First-principles data

| Crystal | Space group | System | experiment | Functional | Result |
|---|---|---|---|---|---|
| Ba2O6SnTa | No. 123 | - | - | r2SCAN | density 7.388 g/cm³; mean distance to the nearest neighbour 2.203 Å; lattice constant a 6.029 Å; lattice constant c 4.145 Å; mean distance from the Ba site to its 12 nearest neighbours 2.990 Å |
| K2VBiO6 | P4/mmm | at 4 GPa | - | WC | volume 13 Å³/atom |
| TaNbP2 | Imm2 | +0.5% biaxial strain in the (001) plane | - | r2SCAN | energy relative to the unstrained cell 0.979 meV/atom; mean in-plane stress, positive in tension 2.079 GPa |
| K3Mo2O7I | P63/mmc | on the lattice of K3Mo2O7Br | - | PBEsol | lowest optical phonon at the zone centre (negative if imaginary) 26.09 cm⁻¹; mean electronic relative permittivity 3.251; long-wavelength refractive index (mean over directions) 1.803; birefringence (extraordinary less ordinary index) 0.012 |
| MgPb3S6Sn2 | No. 99 | pressure: 0.5 GPa | - | r2SCAN | lattice constant a 4.117 Å; lattice constant c 17.48 Å; density 6.028 g/cm³; mean distance to the nearest neighbour 2.714 Å; mean distance from the Mg site to its 2 nearest neighbours 2.532 Å |
| ordered Hf0.5Zr0.5O2 | No. 65 | (001) in-plane biaxial strain of +1.5% | - | PBE | lattice constant a 6.999 Å; lattice constant b 7.015 Å; lattice constant c 3.216 Å; density 7.018 g/cm³; mean distance to the nearest neighbour 2.108 Å; shortest distance from Hf to its first shell of neighbours 2.102 Å |
| aluminium oxide | No. 148 | - | Al2O3 (α, R-3c): band gap = 8.8 eV (direct) | HSE06 | calculated smallest direct gap 7.786 eV |
| monoclinic Fe3Se4 | C2/m | spins alternating (010) planes | Fe3Se4 (C2/m): volume = 17.70 Å³/atom (diffraction) | PBE | volume 17 Å³/atom |
| ClNPd2 | No. 115 | lattice fixed to that of Pt2NCl | - | r2SCAN | calculated band gap 0.0 eV |
| B2NP | No. 25 | pressure: 1.5 GPa | - | HSE06@PBE | calculated band gap 1.9 eV |
| AuCuO | No. 67 | - | - | PBE | calculated band gap 0.2 eV |
| ordered ZnS0.5Se0.5 | No. 156 | - | - | PBEsol | mean electron effective mass 0.13 m_e |